DFT results

- Pb₂TiNbO₆ (P4/mmm, tetragonal): PBEsol DOS within ~0.2 eV of EF 0.250 states/eV per atom, highest spin magnetic moment among all atomic sites 0.000 μ_B
- Nb₃Al₃C₅ (P6₃/mmc, hexagonal): SevenNet-0 (machine-learned potential) incompressibility 204 GPa
- Ti₄Ir₇Co (C2/m, monoclinic), at 5 GPa: PBE DOS within ~0.4 eV of EF 1.201 states/eV per atom
- MgZn₄O₅ (P6₃mc, hexagonal): SevenNet-l3i5 (machine-learned potential) V/N 12.4 Å^3/atom
- In₅PSb₄ (R3m, rhombohedral): r2SCAN (remark: doubtful: it includes the strain energy of another functional's geometry) formation energy from the elements -0.23 eV per atom
- TiAl (P-6m2), at 4 GPa: MEAM (force field) (remark: without LO-TO splitting) maximum zone-center phonon frequency (no LO-TO splitting) 456 cm^-1
- theta-Al₂O₃, -1.6% uniaxial strain along [010]: LDA lattice parameter a 11.79 Å, lattice constant b 2.853 Å, unit cell dimension c 5.599 Å, density 3.706 g/cc, mean nearest-neighbour (NN) spacing 1.777 Å, shortest O–neighbor distance in the first coordination shell 1.745 Å [measured: Al2O3 (C2/m): a = 11.795, b = 2.91, c = 5.621 Å (powder, diffraction structure refinement, on the paper's own axes); unstrained Al2O3 (θ, C2/m): density = 3.56 g/cm³ (293 K)]
- K₅NBr₂ (P4/mmm, tetragonal): LDA (remark: doubtful) DOS within ~0.2 eV of EF 0.219 states/eV per atom
- cubic CsPbBr₃ (Pm3̄m, cubic): r2SCAN hole effective mass mh* harmonically averaged over directions 0.174 m₀ [measured: CsPbBr3 (Pnma): hole mass = 0.26 m_e (angle-resolved photoelectron spectroscopy)]
- Ba₂ZrTiO₆ (Amm2, orthorhombic), +1.5% biaxial strain in the (001) plane: rev-vdW-DF2 hole effective mass mh* harmonically averaged over directions 1.278 m₀
- TaW₂ (Fmmm, orthorhombic): LAK DOS within ~0.2 eV of EF 0.467 states/eV per atom, average Fermi velocity 6.928 10⁵ m/s
- ErNbMo₄ (F4̄3m, cubic), -2% uniaxial strain along [110]: PBEsol V/N 17.6 Å^3/atom
- Na₃AsSe₃ (P2₁3, cubic), -2.4% biaxial strain in the (001) plane: PBEsol V/N 23.7 Å^3/atom
- ilmenite-type ZnSiO3 (R-3): HSE06@PBE calculated min. direct gap 6.044 eV
- Na2Se (P63/mmc), at 0.5 GPa: WC electron effective mass 0.17 m₀
- rutile MnF₂: PBE+U (remark: without LO-TO splitting) maximum zone-center phonon frequency (no LO-TO splitting) 475 cm^-1 [measured: highest zone-centre phonon = 480.5 cm⁻¹ (rutile, antiferromagnetic, 5 K, Raman scattering)]
- B2 LiMg (Pm3̄m, cubic): MEAM (force field) V/N 19.8 Å^3/atom
- CdSnO₂ (P4mm, tetragonal): r2SCAN+D3(BJ) calculated band-gap energy 0.73 eV
- Cs₂S₃ (Cmc2₁, orthorhombic), -2% biaxial strain in the (010) plane: HSE06 calculated min. direct gap 2.516 eV
- Ti3AlSi (Pm-3m): r2SCAN calculated band-gap energy 0.00 eV
- GaAl₃N₄ (P3m1, trigonal): revPBE V/N 11.1 Å^3/atom
- ScVSi₂ (Pmn2₁, orthorhombic), +2% biaxial strain in the (001) plane: PBE longest Si–X distance (X = first-shell neighbor) 3.010 Å, strain component in the direction normal to (001) -1.133 %
- ScPbSe2I (I-4m2): PBEsol density 5.295 g/cc, mean nearest-neighbour (NN) spacing 2.764 Å, lattice parameter a 4.478 Å, unit cell dimension c 16.80 Å, Pb-site bond length averaged over the 6 nearest neighbours 3.088 Å
- Cd6S5Se (P3m1): LDA electron effective mass 0.08 m₀